We ran r2SCAN+U on FeCoFrO<sub>4</sub> (F-43m, cubic) and found that its max. atomic moment is 3.54 Bohr magnetons, its magnetisation μ<sub>0M</sub> is 0.00 T and its energy change from FM to the most stable non-FM ordering is -618 meV per magnetic atom. When Eu<sub>3</sub>BN<sub>2</sub>Br<sub>3</sub> (R-3m, rhombohedral) is calculated with r²SCAN (remark: the magnetic order is undecided), the max. atomic moment is 6.73 Bohr magnetons, the magnetisation μ<sub>0M</sub> is 1.01 T, the Fermi-level spin polarization magnitude is 100 % and the energy change from FM to the most stable non-FM ordering is 1 meV per magnetic atom. When Ba8Co6Nb2O23 (P1) is calculated with r2SCAN+U, the max. atomic moment is 2.88 Bohr magnetons, the magnetisation μ<sub>0M</sub> is 0.22 T and the energy change from FM to the most stable non-FM ordering is 137 meV per magnetic atom. We ran r²SCAN on Sr2MgMn2P2O2 (R-3m) and found that its max. atomic moment is 3.69 Bohr magnetons, its magnetisation μ<sub>0M</sub> is 0.00 T, its Fermi-level spin polarization magnitude is 0.0 % and its energy change from FM to the most stable non-FM ordering is -391 meV per magnetic atom. We ran r²SCAN on RuK<sub>3</sub>O<sub>4</sub> (P-1, triclinic) and found that its max. atomic moment is 1.34 Bohr magnetons, its magnetisation μ<sub>0M</sub> is 0.00 T and its energy change from FM to the most stable non-FM ordering is -52 meV per magnetic atom. We ran r2SCAN+U on RhFeSr<sub>2</sub>O<sub>6</sub> (C2/m, monoclinic) and found that its max. atomic moment is 3.91 Bohr magnetons, its magnetisation μ<sub>0M</sub> is 0.68 T, its Fermi-level spin polarization magnitude is 100 % and its energy change from FM to the most stable non-FM ordering is 58 meV per magnetic atom. When MnBrCl (Pna2<sub>1</sub>, orthorhombic) is calculated with r2SCAN+U, the max. atomic moment is 4.48 Bohr magnetons, the magnetisation μ<sub>0M</sub> is 0.00 T and the energy change from FM to the most stable non-FM ordering is -27 meV per magnetic atom. When rubidium iron molybdate (P-3, trigonal) is calculated with r2SCAN+U, the max. atomic moment is 4.05 Bohr magnetons, the magnetisation μ<sub>0M</sub> is 0.00 T and the energy change from FM to the most stable non-FM ordering is -1.8 meV per magnetic atom. In the lab, it shows an ordered moment of 3.9 μB (for Fe).